Calculations on LaIrSbO (101) in P4/nmm, no. 129 (7.6 Å thin film) with PBEsol yield a specific surface energy of 1.1 J/m².

Calculations on an isolated sheet of AlAsSiS in P3m1, no. 156 (3 layers thick) with HSE06+D3 (remark: doubtful) yield an electron affinity of 5.3 eV.

With PBEsol, we obtain for a chromium atom occupying a calcium lattice site (CrCa) in fluorite CaF2 (substitution level 1/8) a total magnetic moment per cell of 4 Bohr magnetons and a max. atomic spin moment ms of 3.352 Bohr magnetons.

Calculations on SrAu3Sn2 in C2/m with LDA (remark: doubtful: it includes the strain energy of another functional's geometry) yield a formation enthalpy of -0.5 eV per atom.

Calculations on a silver atom occupying a gold lattice site (AgAu) in B11 TiAu (dopant: Ag, 12.5%) with PBEsol yield a density of states N(E) averaged over approximately EF ± 0.4 eV of 0.592 states/eV per atom.

With PBEsol, we obtain for orthorhombic KNbO3 a cell volume per atom of 13 Å³ per atom. In the lab, it shows a volume of 12.94 Å³/atom (diffraction).

Calculations on SnGeSi14C4 in Pm, no. 6 with PET-OMat-S (machine-learned potential) yield a cell volume per atom of 17 Å³ per atom.

Calculations on Au4Cu2Zn3 in C2/m, no. 12 with r2SCAN yield a formation enthalpy of -0.2 eV per atom.

With r2SCAN, we obtain for Hg3Zn4Te7 in P1 a lattice parameter a of 4.450 Å, a length of lattice vector b of 9.999 Å and a lattice parameter c of 10.91 Å.

With r2SCAN, we obtain for Mg2La3Ag (110) in P4/mmm, no. 123 (11.0 Å thin film) a specific surface energy of 0.9 J/m².

Calculations on a neutral missing titanium atom (VTi) in TiIr4Zn2Ga in P4/mmm, no. 123 (periodic cell with 32 atoms) with PBEsol+DMFT yield a largest screened d-shell local moment in the paramagnetic phase of 0.029 Bohr magnetons and a maximum instantaneous local moment of a d shell of 1.524 Bohr magnetons.

With rVV10, we obtain for Ge substituting for In (site 3 of 3) in In3GaSe4 in Cm (1 in 12) (remark: doubtful: it relaxed to a cell whose proportions differ from the given one's by over 8%) a total magnetic moment per cell of 0.171 Bohr magnetons and a max. atomic spin moment ms of 0.025 Bohr magnetons.

With r2SCAN, we obtain for Al2Si2O7 in P21/c, no. 14 a calculated largest energy gap near the Fermi level of 5.967 eV and a calculated energy gap between occupied and unoccupied states of 5.967 eV.

With HSE06, we obtain for neutral yttrium on the ruthenium site (YRu) (site 2 of 2) in Y5Ru2Au in Fmmm, no. 69 (periodic cell with 32 atoms) a density of states N(E) averaged over approximately EF ± 0.4 eV of 0.735 states/eV per atom.

With PBEsol, we obtain for ordered Sc0.75In0.25N (010) in Pmmn, no. 59 (11.3 Å thin film) an electron affinity of 3.3 eV.

With r2SCAN, we obtain for the (110) surface of Co3Cu4 in Imm2 (10.1 Å film) a density of states N(E) averaged over approximately EF ± 0.2 eV of 0.566 states/eV per atom, a DOS spin polarization near EF of -45.75 % and a max. atomic spin moment ms of 2.022 Bohr magnetons.